{"compound": "LiSbTi₂S₆", "space_group": "R3", "system": "+0.75% strain applied along the [0001] axis", "method": "SevenNet-l3i5 (machine-learned potential)", "V/N [Å^3/atom]": 20.1}
{"compound": "BaMgSeTe", "space_group": "R3m", "method": "PET-OMat-S (machine-learned potential)", "formation energy [eV per atom]": -1.37}
{"compound": "Au3CuSn4", "space_group": "P2/m", "method": "DFT-PBEsol", "mean density of states in a window of roughly ±0.2 eV centred on E_F [states/eV per atom]": 0.353}
{"compound": "ordered In₀.₅Ga₀.₅N", "space_group": "P4̄m2", "measured": "In0.5Ga0.5N (alloy, wurtzite, P63mc): band gap 1.75 eV (film, 295 K, optical absorption)", "method": "DFT (LDA)", "calculated bandgap [eV]": 0.35}
{"compound": "TaTiS₂Se₂", "space_group": "P6̄m2", "method": "DFT (LDA)", "mean density of states in a window of roughly ±0.2 eV centred on E_F [states/eV per atom]": 0.511}
{"compound": "YInN₂", "space_group": "R3̄m", "method": "PET-OMAD-S (machine-learned potential)", "lowest zone-center optical phonon frequency (negative if imaginary) [cm-1]": 120.0}
{"compound": "CaCdO₂", "space_group": "P4/mmm", "method": "DFT-r2SCAN", "N(E_F) [states/eV per atom]": 0.076}
{"compound": "NbWS₄", "system": "two-dimensional (2D) nanosheet", "method": "PBE+SOC", "mean density of states in a window of roughly ±0.2 eV centred on E_F [states/eV per atom]": 0.445}
{"compound": "BaTe3", "space_group": "P-421m", "system": "-1.2% uniaxial strain along [100]", "method": "HSE06@PBE", "calculated bandgap [eV]": 1.10}
{"compound": "Sc5AlN6", "space_group": "P-6m2", "method": "WC", "m_e* [mₑ]": 0.42}
{"compound": "AuCl", "system": "two-dimensional (2D) nanosheet, ε_biax = +1% in plane", "method": "DFT-PBE", "remark": "doubtful", "m_e* [mₑ]": 2.59}
{"compound": "ilmenite CdTiO3", "space_group": "R-3", "method": "DFT-PBE", "lowest zone-center optical phonon frequency (negative if imaginary) [cm-1]": 104.9, "mean clamped-ion dielectric constant": 5.698, "static refractive index n(0) averaged over directions": 2.387, "birefringence Δn (n_e − n_o)": -0.165}
{"compound": "BiGaO3", "space_group": "P63/mmc", "method": "vdW-DF2", "harmonic average of the effective mass of holes over crystal directions [mₑ]": 1.469, "Hill shear modulus [GPa]": 36.88, "E_Hill [GPa]": 100.1, "C11 [GPa]": 138.7, "C12 [GPa]": 94.41}
{"compound": "MgSnS₃", "space_group": "P1", "method": "GW (G0W0@PBE)", "calculated lowest direct bandgap [eV]": 1.723}
{"compound": "HfSiO₄", "space_group": "I4̄m2", "system": "at the lattice parameters of HfTiO₄", "measured": "unstrained HfSiO4 (I41/amd): highest zone-centre phonon 1022 cm⁻¹ (powder, Raman spectroscopy)", "method": "DFT-PBEsol", "remark": "without LO-TO splitting", "maximum zone-center phonon frequency (no LO-TO splitting) [cm-1]": 677}
{"compound": "Ir₂PtPdSi₄", "space_group": "Pm", "system": "at the lattice parameters of Ir₂PtCoSi₄", "method": "DFT-r2SCAN", "mean density of states in a window of roughly ±0.2 eV centred on E_F [states/eV per atom]": 0.203}
{"compound": "Ta₆NbC₇", "space_group": "R3̄m", "system": "under an applied pressure of 6 GPa", "method": "DFT-PBEsol", "calculated bandgap [eV]": 0.00}
{"compound": "YAu₂Tl", "space_group": "Fm3̄m", "method": "DFT-r2SCAN", "mean density of states in a window of roughly ±0.2 eV centred on E_F [states/eV per atom]": 0.425, "mean Fermi speed [10⁵ m/s]": 8.901}
{"compound": "ordered Ge₀.₁Si₀.₉", "space_group": "R3m", "system": "under biaxial strain of +3% in the (0001) plane, other dimensions fixed", "method": "DFT (LDA)", "m_e* [mₑ]": 0.28}
{"compound": "AlInGa2Sb4", "space_group": "Pm", "system": "-0.8% biaxial strain in the (001) plane", "method": "DFT-PBE", "energy relative to the unstrained structure [meV/atom]": 1.233}
{"compound": "Cu₂Sc₂S₃Se", "space_group": "C2", "system": "under an applied pressure of 0.5 GPa", "method": "DFT-PBEsol", "calculated lowest direct bandgap [eV]": 1.290}
{"compound": "FeSi-type RuSi", "space_group": "P2₁3", "method": "DFT-PBEsol", "bulk modulus B [GPa]": 231}
{"compound": "NaMnO₂", "space_group": "P2/c", "system": "ε_biax = -0.8% in the (010) plane", "measured": "unstrained NaMnO2 (β, Pmmn): density 4.2 g/cm³", "method": "DFT-PBEsol", "lattice parameter along the a axis [angstrom]": 2.810, "cell parameter along the b axis [angstrom]": 6.321, "c [angstrom]": 5.495, "mass density [g cm⁻³]": 4.343, "⟨d_NN⟩ [angstrom]": 2.011, "shortest Na nearest-neighbour distance [angstrom]": 2.325}
{"compound": "beta-LiGaO₂", "system": "-1.5% strain applied along the [010] axis", "measured": "unstrained LiGaO2 (Pna21): band gap 5.2 eV", "method": "HSE06@PBE", "calculated bandgap [eV]": 5.05}